Simulation summary

orthorhombic In₂Ba₂O₅, germanium incorporated on the indium sublattice (6-fold site), 1 in 8 by HSE → calculated widest band gap in the vicinity of the Fermi level 1.994 eV, calculated HOMO-LUMO gap 0.000 eV; vs lab value: In2Ba2O5 (Ima2): optical gap = 2.94 eV (at an unstated temperature, by diffuse reflectance spectroscopy, on a polycrystal)
CoLaN₃ in C2/m, monoclinic by r²SCAN+rVV10 → volume per atom 15 Å^3/atom
IrBa₃O₆, thin (010)-oriented layer, about 12 Å thick (on the ordered crystal's own axes), with Se for the outermost O by HSE → largest atomic spin magnetic moment 1.369 μB
Ta₁₀Ge₅Si in F222, orthorhombic, neutral tantalum vacancy defect (11-fold site), 32-atom cell, from the pure elements by GGA-PBEsol → ΔE_f 2.6 eV
GaFeZr₄ in P4/mcc, tetragonal, neutral gallium self-interstitial, 24-atom cell by r²SCAN → near-Fermi-level density of states (DOS, window half-width ≈ 0.4 eV) 1.003 states/eV per atom
CuPd₂Ca₂ in Immm, orthorhombic by PET-OMAD-S (machine-learned potential) → VRH shear modulus G 30.54 GPa, VRH Young's modulus 80.51 GPa, Voigt-Reuss-Hill Poisson ratio ν_VRH 0.318, longitudinal sound velocity v_l (polycrystalline) 4.394 km s⁻¹, polycrystalline transverse sound velocity 2.269 km s⁻¹, Debye temperature derived from elastic moduli 278.8 K
Al₂Ag₂STe₃ in C2, monoclinic, antimony incorporated on the sulfur sublattice, 1 in 6 by AM05 (remark: doubtful: it includes the strain energy of another functional's geometry) → substitutional energy 2.1 eV
Sn₃Ge₇Si₆ in R3m, rhombohedral, neutral silicon vacancy defect (site 1 of 6), 48-atom cell, from the pure elements by DFT-LDA (remark: doubtful: it includes the strain energy of another functional's geometry) → ΔE_f 2.9 eV
GaMn₄Hf₅ (110) in P4/mmm, tetragonal, 6.7 Å film by HSE → WF 4.3 eV
Cu₃PS₄ in I4̄2m, tetragonal, arsenic incorporated on the phosphorus sublattice, 1 in 4 by SevenNet-0+D3(BJ) (machine-learned potential) → substitutional energy 0.7 eV
2H-SiC in P6₃mc, hexagonal, germanium incorporated on the silicon sublattice, 1 in 24 by GGA-PBEsol → E_onset (α = 10 μm⁻¹) 4.729 eV, power reflection coefficient at 589 nm 23.04 %, refractive index n (λ = 589 nm) 2.846, k (589 nm) 0.000, refractive index n (λ = 193 nm) 3.894, k (193 nm) 2.811
ZnCsAs (112̄0) in P6̄m2, hexagonal, 10.6 Å film by vdW-DF3-opt1 → ionization potential (IP) 3.4 eV